HSE06 run on CdNbNi2 (space group P4/mmm) finished: formation enthalpy = 0.0 eV/atom
LDA run on ordered Rb0.5Na0.5LiS (space group No. 99) finished: cell volume per atom = 20 Å³ per atom
HISS run on ordered In2.5Ga0.5S4 (space group No. 82), pressurized to 4 GPa finished: cell volume per atom = 21 Å³ per atom
HSE06 run on hexagonal OZr, under uniaxial strain of -0.8% in the [1-100] direction finished: E_strain = 0.806 meV per atom, longitudinal stress in uniaxial tension (+) or compression (−) = -2.580 GPa
LDA run on CoSnGe (space group F-43m) finished: mean density of states in a window of roughly ±0.4 eV centred on EF = 0.580 states/eV per atom, ΔH_mix relative to CoSn2 (Fm-3m) and CoGe2 (Fm-3m) = 45.24 meV per atom, highest zone-center phonon frequency of the computed cell = 221.4 cm-1
PBEsol run on Cu3MgS2Te2 (space group No. 160) finished: cell volume per atom = 22 Å³ per atom
HSE06 run on BiCdPSi (space group No. 24), under uniaxial strain of +2.4% in the [010] direction finished: theoretical Eg = 0.2 eV
LDA run on RuSi2Ti (space group No. 31) (remark: doubtful: it includes the strain energy of another functional's geometry) finished: formation enthalpy = -0.6 eV/atom
MACE-MPA-0+D3(BJ) (machine-learned potential) run on Sc2O2S (space group P-3m1), +1.5% biaxial strain in the (0001) plane finished: cell volume per atom = 14 Å³ per atom [experiment: unstrained Sc2O2S (P63/mmc): volume = 13.43 Å³/atom (diffraction)]
HSE06 run on ordered SnPbS0.5Se1.5 (space group No. 160) finished: electron effective mass = 0.19 m_e
HSE12s run on ordered BeSiP0.5As1.5 (space group No. 5) finished: theoretical Eg = 1.6 eV
SevenNet-l3i5 (machine-learned potential) run on AlAuIrZr (space group No. 216) finished: formation enthalpy = -0.6 eV/atom